Simulation summary

Calculations on the Hf₂CO(101̄0) surface (R3̄m, rhombohedral) (t_film = 3.7 Å) with GGA-PBEsol yield a surface energy γ of 2.62 J m-2.

Calculations on a neutral H interstitial in Ta2W2Se5Te3 (P3m1) (36-atom cell) with optB88-vdW (remark: doubtful) yield a density of states within about 0.4 eV of the Fermi energy of 0.358 states/eV per atom.

With HSE06@PBE, we obtain for an isolated sheet of Sb₃Ga₃Se₆Te₂S a calculated band gap Eg of 0.57 eV.

With GGA-PBE, we obtain for Al₃Sb₂P (I4̄m2, tetragonal) a lattice parameter a of 4.231 Å, a unit cell dimension c of 17.96 Å, a theoretical density of 3.672 g/cm3, a mean distance to the closest neighbouring atom of 2.563 Å and an average bond length from P to its 4 closest atoms of 2.468 Å.

Measurements on Ti (P63/mmc) find a work function of 4.33 eV (clean surface in vacuum). With GGA-PBE, we obtain for the fcc titanium(001) surface (t_film = 8.2 Å) a vacuum work function of 3.99 eV.

When undoped Ga2PAs (alloy, F-43m) is measured, the band gap is 2.0 eV (300 K). With GGA-PBE, we obtain for a neutral Ga vacancy (next to 1 As and 3 P) in CuPt-ordered Ga2PAs (R3m) (28-atom cell) (remark: doubtful: the moment doesn't fit the electron count, so bands are partly filled on this k-mesh) a calculated maximum gap around the Fermi energy of 0.796 eV and a calculated ε(lowest unoccupied) − ε(highest occupied) of 0.000 eV.

Experiment gives undoped NbFeSb (F-43m) a band gap of 0.51 eV (at an unstated temperature, from high-temperature transport measurements). With r²SCAN, we obtain for the point defect Ge_Sb in niobium iron antimonide (F4̄3m, cubic) (1/8 substitution) a calculated maximum gap around the Fermi energy of 0.703 eV and a calculated ε(lowest unoccupied) − ε(highest occupied) of 0.000 eV.

With GGA-PBEsol, we obtain for the point defect Ge_Si in Ba₃Al₂Si₂ (Immm, orthorhombic) (10% Ge-doped) a lattice parameter a of 4.266 Å, a unit cell dimension b of 5.019 Å, a unit cell dimension c of 19.79 Å, a mean dopant-site bond length (CN = 2) of 2.564 Å and a ΔV_atom/V_atom of 0.156 %.

With RPBE, we obtain for the FeTi₂S₄(110) surface (C2/m, monoclinic) (t_film = 9.5 Å) (remark: doubtful: it includes the strain energy of another functional's geometry) a surface energy γ of 0.63 J m-2.

With r²SCAN+rVV10, we obtain for MgY₂Sb₂ (P4/mbm, tetragonal) (remark: doubtful: it includes the strain energy of another functional's geometry) a formation energy per atom of -0.99 eV/atom.

With r²SCAN, we obtain for Si₂CGe (I4̄2d, tetragonal) a lattice parameter a of 4.971 Å, a unit cell dimension c of 9.643 Å, a theoretical density of 3.925 g/cm3, a mean distance to the closest neighbouring atom of 2.049 Å and a separation of the closest pair of atoms of 1.949 Å.

With HSE03, we obtain for the ordered Sc₀.₇₅In₀.₂₅N(100) surface (I4/mmm, tetragonal) (t_film = 11.3 Å) an IP of 4.39 eV.

With r²SCAN, we obtain for the neutral point defect Va_Nb (5-fold site) in a sheet of diniobium pentoxide (28-atom simulation cell) a total magnetization of the cell of 3 μB and a maximum local spin moment of 0.749 μB.

With MACE-MPA-0 (machine-learned potential), we obtain for the point defect Ge_In (site 1 of 2) in AgCuIn₂Te₄ (I4̄, tetragonal) (1/8 substitution) a substitution energy of 1.04 eV.

With PW91, we obtain for a (112̄0)-cut slab of elemental antimony (approx. thickness 9 Å, Sn instead of the outermost Sb) a density of states within about 0.2 eV of the Fermi energy of 0.513 states/eV per atom.

With GGA-PBE, we obtain for the point defect P_Si (site 5 of 6) in ordered Ge₀.₆₂₅Si₀.₃₇₅ (Cm, monoclinic) (8.33% P-doped) a lattice parameter a of 27.03 Å, a unit cell dimension b of 3.997 Å, a unit cell dimension c of 6.915 Å, a mean dopant-site bond length (CN = 4) of 2.454 Å and a ΔV_atom/V_atom of 0.351 %.

Calculations on the BAlNP(112̄0) surface (R3m, rhombohedral) (t_film = 6.3 Å) with HSE06@PBE yield an electron affinity of 3.48 eV.

With GGA-PBE, we obtain for ordered ZnTe₀.₂₅Se₀.₇₅ (P4̄3m, cubic) a formation energy per atom of -0.63 eV/atom.

With MACE-MPA-0 (machine-learned potential), we obtain for the neutral point defect Va_S (site 3 of 6) in ordered W₀.₂₅Mo₀.₇₅S₁.₅Se₀.₅ (Cm, monoclinic) (24-atom cell, μi = μi(pure element)) (remark: doubtful: it includes the strain energy of another functional's geometry) a formation energy E_f of 2.33 eV.

Calculations on NaLiH2 (P4/mmm) with GGA-PBE (remark: doubtful) yield a CBM effective mass of 0.47 m_e.

With PBE+D3, we obtain for the ordered AlP₀.₇₅As₀.₂₅(112̄0) surface (R3m, rhombohedral) (t_film = 5.9 Å) an IP of 5.62 eV.

With GGA-PBEsol, we obtain for the (100) surface of B-type Sc2O3 (C2/m) (17.2 Å film) a surface energy γ of 1.20 J m-2.

With GGA-PBE, we obtain for the neutral point defect Va_In in InGaO₃ (R32, rhombohedral) (40-atom simulation cell) a mean radial displacement of the defect's first coordination shell (positive outward) of 0.163 Å and a maximum host-atom displacement of 0.414 Å.

With revPBE, we obtain for L12 TiZn3 (Pm-3m) a formation energy per atom of -0.18 eV/atom.

With rVV10, we obtain for an isolated sheet of ordered Ge₀.₅Si₀.₅CrSe₃ (R3, rhombohedral) (number of layers: 2) a net magnetization of 0.60 μ_B/atom.

Calculations on ordered PbS₀.₅Se₀.₂₅Te₀.₂₅ (P2/m, monoclinic) with GGA-PBEsol yield a formation energy per atom of -0.55 eV/atom.

With PBE+D3(BJ), we obtain for an isolated sheet of Hf₃S₂Se₂Te₂ (C2/m, monoclinic) (number of layers: 2) a mean distance to the closest neighbouring atom of 2.628 Å, a height difference Δz between the highest and lowest atoms of 10.28 Å and a mean layer spacing of 6.447 Å.

Calculations on the point defect Si_Al in ordered Ga₀.₅Al₀.₅P (I4̄2d, tetragonal) (1/8 substitution) with GGA-PBEsol (remark: doubtful) yield a total magnetization of the cell of 0.168 μB and a maximum local spin moment of 0.012 μB.

Calculations on the neutral point defect Ge_Si in ordered Si₀.₅Ge₀.₅ (R3̄m, rhombohedral) (supercell of 64 atoms, under silicon-rich conditions) with GGA-PBEsol yield a formation energy E_f of -0.02 eV.

With GGA-PBEsol, we obtain for the point defect In_Al in alpha-calcium pentafluoroaluminate (1/4 substitution) (remark: doubtful: it includes the strain energy of another functional's geometry) a substitution energy of 4.66 eV.

Measurements on Na (Im-3m) find a work function of 2.7 eV (polycrystal, preferred literature value). Calculations on the hcp elemental sodium(0001) surface (t_film = 6.2 Å) with PBEsol+D3(BJ) yield a vacuum work function of 3.00 eV.

Calculations on the neutral point defect Va_Sb in CuAu-ordered GaAs₀.₅Sb₀.₅ (P4̄m2, tetragonal) (32-atom cell, μi = μi(pure element)) with MACE-MPA-0 (machine-learned potential) yield a formation energy E_f of 1.91 eV.